Computed values

ZnCdSSe in Cm, -1% biaxial strain in the (001) plane by HISS → calculated smallest valence-to-conduction band gap at the same k-point 2.545 eV [observed: Cd0.5Zn0.5S0.5Se0.5 (wurtzite, P63mc): band gap = 2.43 eV (film, 300 K, optical transmission)]
monoclinic Ag2 F6 Ga1 In1 in C2/m, no. 12 by B1WC → calculated smallest valence-to-conduction band gap at the same k-point 1.477 eV
rhombohedral ordered Cd0.25Hg0.75Te in R3m, no. 160, under 2 GPa by HSE06 → calculated smallest valence-to-conduction band gap at the same k-point 0.332 eV
trigonal Ag1 Cd1 Cl3 in P-31m, no. 162, keeping the MgAgCl3 lattice by evGW0@r2SCAN → calculated smallest valence-to-conduction band gap at the same k-point 4.598 eV